DFT results

According to PET-MAD-S 1.6 (machine-learned potential), TiHfN2 (space group P4/nmm, No. 129) has a formation energy of -1.94 eV per atom.
At the PET-OMat-S (machine-learned potential) level, CoPt2HfSi4 (space group Pm, No. 6) shows a formation energy of -0.48 eV per atom.
At the GGA-PBE level, Ru2LaRbO6 (space group P4/mmm, No. 123) shows a formation energy of -1.66 eV per atom.
At the PBE+U level, Fe4GdB (space group P6/mmm, No. 191) shows a formation energy of -0.21 eV per atom.
At the LAK level, rhombohedral AlBiO3 (space group R3c, No. 161) (remark: doubtful: it includes the strain energy of another functional's geometry) shows a formation energy of -2.31 eV per atom.
According to GGA-PBEsol, cubic TiPbO3 (space group Pm-3m, No. 221) (initialized in Pm-3m symmetry) has a formation energy of -2.40 eV per atom. When TiPbO3 (P4mm) is measured, the formation enthalpy is -1191 kJ/mol (single crystal, 298 K, Knudsen effusion mass spectrometry with DSC heat capacities).
At the SevenNet-0 (machine-learned potential) level, Pb2SnTiO6 (space group Pmm2) shows a formation energy of -1.89 eV per atom.
According to MS2, KLaTi2O6 (space group P4/mmm) (started as Amm2) (remark: doubtful: it includes the strain energy of another functional's geometry) has a formation energy of -3.15 eV per atom.
At the GGA-PBEsol level, NiYC2 (space group Amm2, No. 38) shows a formation energy of -0.41 eV per atom.
According to PET-OMat-S (machine-learned potential), SrInH3 (space group Pm-3m, No. 221) has a formation energy of 0.06 eV per atom.
At the DFT-LDA level, WTaS3Te (space group P3m1) shows a formation energy of -0.82 eV per atom.
At the GGA-PBEsol level, Lu2CH2 (space group I-4m2) shows a formation energy of -0.16 eV per atom.